Computed values

cubic silver lithium rhodium hydride Ag₂LiRhH₆ [Fm3̄m] by LDA => atomic volume 8.1 Å³/atom
cubic TiRh₃ intermetallic [Pm3̄m], +3% uniaxial strain along [001] by rMS-RPBEl => atomic volume 14.1 Å³/atom [observed: unstrained TiRh3 (Pm-3m): volume 13.96 Å³/atom (diffraction)]
monoclinic indium zinc hafnium nitride In₂ZnHfN₄ [Pm] by SCAN+rVV10 => atomic volume 14.4 Å³/atom
trigonal calcium cadmium antimonide CaCd₂Sb₂ [P3̄m1], at 8 GPa by PBEsol => atomic volume 24.4 Å³/atom [observed: CaCd2Sb2 (P-3m1) at ambient pressure: volume 28.44 Å³/atom (diffraction)]